First-principles data

| Crystal | Space group | System | Functional | Remark | Calculated band gap Eg [eV] | experiment |
|---|---|---|---|---|---|---|
| strontium zirconate (SrZrO3) | P4mm | - | GW (G0W0@PBE) | - | 4.96 | - |
| PbZnSSe | P4/mmm | on the lattice of PbCdSSe | DFT (r2SCAN) | - | 0.00 | - |
| GeTiO4 | P321 | - | HSE03 | - | 5.23 | - |
| HfMoO5 | Pm | -3% uniaxial strain along [100] | HSE06@PBE | - | 1.88 | - |
| ScYAl2N4 | Pm | - | hybrid DFT (HSE06) | - | 3.43 | - |
| PZT 50/50 (Pb2ZrTiO6) | I4/m | - | DFT (PBE) | - | 2.15 | - |
| Hf4S7Se | R3m | - | B3LYP | - | 1.73 | - |
| Sr2ScTaO6 | C2/c | +1.5% biaxial strain in the (001) plane, other dimensions held | PBE0 | - | 5.76 | - |
| ScSb3Se2Te4 | Pm | - | DFT (PBE) | - | 0.42 | - |
| wurtzite cadmium telluride | P63mc | -0.5% biaxial strain in the (0001) plane | PBE0@PBE | - | 2.20 | CdTe (wurtzite, P63mc): band gap = 1.53 eV (nanostructure, micro-photoluminescence) |
| AlInN2 | R3m | -1% biaxial strain in the (0001) plane | HSE06@PBE | - | 1.90 | Al0.5In0.5N (alloy, wurtzite, P63mc): optical gap = 2.56 eV (film, sputtered on sapphire, degenerate n-type 10^20-10^21 cm-3, Burstein-Moss shifted) |
| Hf2PtS5Se | - | sheet, +1% uniaxial strain in its plane, at right angles to a shortest lattice vector | HSE06@PBE | - | 1.86 | - |
| NaLi2O3 | Amm2 | - | HSE06@PBE | - | 4.18 | - |
| germanium difluoride (GeF2) | Pnma | -1.5% biaxial strain in the (010) plane | PBE0@PBE | - | 6.02 | - |
| GaBP2 | R3m | -1% biaxial strain in the (0001) plane | HSE06@PBE | - | 1.02 | - |
| zirconium diselenide (ZrSe2) | Pca21 | - | SCAN | - | 0.85 | ZrSe2 (P-3m1): band gap = 1.2 eV |
| In5Ga2Sb7 | R3m | - | DFT (PBE) | - | 0.00 | - |
| GaAl2P3 | P3m1 | -0.8% biaxial strain in the (0001) plane | DFT-LDA | - | 1.31 | - |
| Sc2Ge2Se5 | P-3m1 | - | GW (G0W0@PBE) | doubtful: differences from other cells or methods may come from unequal k-meshes, smearings or other settings | 1.08 | - |
| Pt8GeSi7 | Pm | -3% uniaxial strain along [001] | DFT (PBEsol) | - | 0.00 | - |
| In4P3As | R3m | -2% biaxial strain in the (0001) plane | PBE+D3(BJ) | - | 0.20 | - |
| Ca4SnPbO8 | P2/m | -1% biaxial strain in the (100) plane | DFT (PBE) | - | 1.97 | - |
| ZrSn3C4 | P-43m | - | RPBE | - | 1.79 | - |
| ZrAl2Sn | Pmm2 | - | DFT (PBE) | - | 0.00 | - |